Q: What does HSEsol give for rock-salt NbC (Fm-3m)?
A: The B0 is 345 GPa.
As measured, it has a bulk modulus of 307 GPa (initial value from lattice parameter compression, shock-based marker pressure scale, high-pressure X-ray diffraction).

Q: What does revTPSS give for lanthanum hexaboride (Pm-3m)?
A: The B0 is 180 GPa.
In the lab, LaB6 (Pm-3m) shows a bulk modulus of 163.2 GPa (single crystal, 300 K, from measured elastic constants, sound velocity).

Q: What does BEEF-vdW give for YAlO3 (Pnma)?
A: The B0 is 188 GPa.
When it is measured, the bulk modulus is 192 GPa (isothermal equation of state from diffraction to 8.8 GPa).

Q: What does PBE0 give for B1 lead sulfide?
A: The B0 is 59 GPa.
In the lab, it shows a bulk modulus of 58.6 GPa (galena, single crystal, 298 K, adiabatic).

Task: estimate the HSE06+D3 result for cubic perovskite barium titanate.
Answer: B0 198 GPa
Experiment gives it a bulk modulus of 200 GPa (cubic perovskite).

Task: estimate the HSEsol result for delta-aluminum oxyhydroxide (Pmn2_1).
Answer: B0 188 GPa
Experiment gives it a bulk modulus of 162.9 GPa (single crystal, Brillouin scattering).

Q: What does PBEsol give for cadmium orthosilicate (Fddd)?
A: The B0 is 124 GPa.
Experimentally, Cd2SiO4 (Fddd) has a bulk modulus of 119.5 GPa (by diffraction, on a single crystal).

Task: estimate the r²SCAN+D4 result for FeGe(OH)6 (P1).
Answer: B0 88 GPa
As measured, FeGe(OH)6 (tetragonal stottite, P42/n) has a bulk modulus of 78.4 GPa (single crystal, 300 K, high-pressure single-crystal X-ray diffraction).

Task: estimate the vdW-DF-cx, Reuss's bound, as under hydrostatic pressure result for eitelite Na2Mg(CO3)2.
Answer: B0 65 GPa
In the lab, Na2Mg(CO3)2 (R-3) shows a bulk modulus of 71.1 GPa (single crystal, synchrotron single-crystal XRD in a diamond-anvil cell to 13.7 GPa).

Task: estimate the RPA result for La3S4 (I-43d) (on the r2SCAN structure).
Answer: B0 93 GPa
In experiments on La3S4 (I-43d), the bulk modulus is 71.3 GPa (experimental value quoted in Table 1).

Q: What does revTPSS, Reuss's bound, as under hydrostatic pressure give for α-bismuth telluride?
A: The B0 is 22 GPa.
In experiments on it, the bulk modulus is 28.1 GPa (powder, equation-of-state fit below 3.2 GPa).

Task: estimate the BLYP result for CaF2 (Fm-3m).
Answer: B0 76 GPa
When it is measured, the bulk modulus is 81 GPa (fluorite, isothermal, zero pressure).

Task: estimate the r²SCAN+D3 result for CsCl-type TmCd (Pm-3m).
Answer: B0 70 GPa

Task: estimate the HSEsol result for CsCl-type thallium bromide (Pm-3m).
Answer: B0 26 GPa
Experimentally, TlBr (Pm-3m) has a bulk modulus of 22.47 GPa (CsCl type, single crystal, 293 K, adiabatic, ultrasonic pulse).

Q: What does BLYP give for PdCrO2 (R-3m)?
A: The B0 is 154 GPa.

Q: What does RPBE give for cubic iron disulfide?
A: The B0 is 143 GPa.
When FeS2 (Pa-3) is measured, the bulk modulus is 143 GPa (pyrite, from measured single-crystal elastic constants).

Task: estimate the revPBE+D3 result for Ca4Al6WO16 (I-43m) (remark: D3 may have made this false).
Answer: B0 80 GPa
In experiments on Ca4Al6WO16 (sodalite type), the bulk modulus is 59 GPa.

Q: What does revPBE+D3 give for pyrite-type ruthenium dioxide?
A: The B0 is 286 GPa.
In the lab, it shows a bulk modulus of 399 GPa (cubic Pa-3).

Q: What does PET-MAD, Reuss's bound at 300 K, on a structure that the potential relaxed and DFT didn't give for SrIn2As2 (P6_3/mmc)?
A: The B0 is 46 GPa.

Task: estimate the revPBE+D3, Reuss's bound, as under hydrostatic pressure result for InVO4 (Cmcm).
Answer: B0 71 GPa
In the lab, it shows a bulk modulus of 69 GPa (powder, synchrotron X-ray diffraction in a diamond-anvil cell).

Q: What does r²SCAN+D3 give for PbBi2S4 (Pnma)?
A: The B0 is 28 GPa.
Measurements on PbBi2S4 (Pnma) find a bulk modulus of 43.9 GPa (galenobismutite, single crystal, single-crystal X-ray diffraction).

Q: What does r²SCANh give for layered LiCoO2 (R-3m)?
A: The B0 is 170 GPa.
In the lab, it shows a bulk modulus of 141 GPa (layered rhombohedral (O3), powder, 300 K, high-pressure synchrotron XRD).

Q: What does SCAN give for monoclinic CuMnO2?
A: The B0 is 132 GPa.
Measurements on it find a bulk modulus of 116 GPa (monoclinic distorted delafossite, powder, synchrotron XRD in diamond anvil cell).

Q: What does r²SCAN+rVV10 give for AuIn2 (Fm-3m)?
A: The B0 is 76 GPa.